Calculated properties

According to DFT-PBEsol, Sr₂PbTiO₆ [I4/m] has a lowest ω_opt(Γ) (< 0 if imaginary) of -75.54 cm⁻¹, a mean electronic dielectric constant ε∞ of 5.818 and a static refractive index n(0) averaged over directions of 2.412. According to DFT-HSE06, NiY2O4 [I4/mmm] has a net spin moment of 0.29 μB/atom. According to PET-OMAD-S (machine-learned potential), SrBaHf₂O₆ [P4/mmm] has a mean atomic volume of 14.0 Å3/atom. At the PBE+D3 level, In4TeSeS2 [P3m1] shows a lowest ω_opt(Γ) (< 0 if imaginary) of 19.23 cm⁻¹. According to DFT-PBEsol, HfGeO₄ [I4₁md] has a hole conductivity effective mass (directional harmonic mean) of 1.730 m_e. According to DFT-r2SCAN, NaPbMnF₆ [P321] has a maximum local spin moment of 3.770 μB. According to LDA+U, FeBr₃ [R-3] (under biaxial strain of +2.4% in the (0001) plane) has a net spin moment of 0.00 μB/atom. At the MACE-MPA-0 (machine-learned potential) level, cubic perovskite GeTiO₃ shows a Voigt–Reuss–Hill shear modulus of 59.93 GPa, an aggregate Young's modulus Y (VRH) of 159.5 GPa, an elastic stiffness constant C11 of 271.9 GPa, an elastic stiffness constant C12 of 99.64 GPa, an elastic stiffness constant C44 of 46.84 GPa and a VRH Poisson's ratio of 0.331. According to PET-OMat-S (machine-learned potential), ZrMo₃N₄ [Cmmm] has a mean atomic volume of 10.6 Å3/atom. According to PW91, B2 TiPt [Pm-3m] has a density of states N(E) averaged over approximately EF ± 0.2 eV of 1.458 states/eV per atom. According to DFT-PBEsol, WC [Cmcm] (-2.4% uniaxial strain along [100]) has a distance from carbon to the furthest atom in its first coordination sphere of 2.190 Å and a ⟨ε⊥⟩ of 0.970 %. At the DFT-PBE level, Cu6SnGe [Pmm2] (+1% uniaxial strain along [001]) (remark: doubtful) shows a strain energy per atom of 0.355 meV per atom. According to r2SCAN+rVV10, MgZnGe₂O₆ [R3] has a me* of 0.30 m_e. At the DFT-PBEsol level, TlCl [Cmcm] (under biaxial strain of -0.5% in the (100) plane) shows a mean atomic volume of 28.9 Å3/atom. Experiment gives unstrained TlCl (Pm-3m) a volume of 29.68 Å³/atom (diffraction). According to DFT-PBE, MgSbF₅ [P2₁/c] has a lattice constant a of 5.642 Å, a lattice parameter b of 10.16 Å, a unit-cell parameter c of 8.123 Å, a crystal density of 3.963 g/cm^3, a nearest-neighbor distance averaged over all atoms of 2.006 Å and a conventional unit-cell parameter β of 119.8 °. At the DFT-PBEsol level, Au [Fm-3m] (remark: doubtful) shows a VRH Poisson's ratio of 0.430 and a longitudinal acoustic velocity (polycrystalline average) of 3.313 km s⁻¹. Experiment gives it a Poisson's ratio of 0.42 (fcc, as drawn) and a longitudinal speed of sound of 3240 m/s, or 3.24 km/s (293 K, hard-drawn).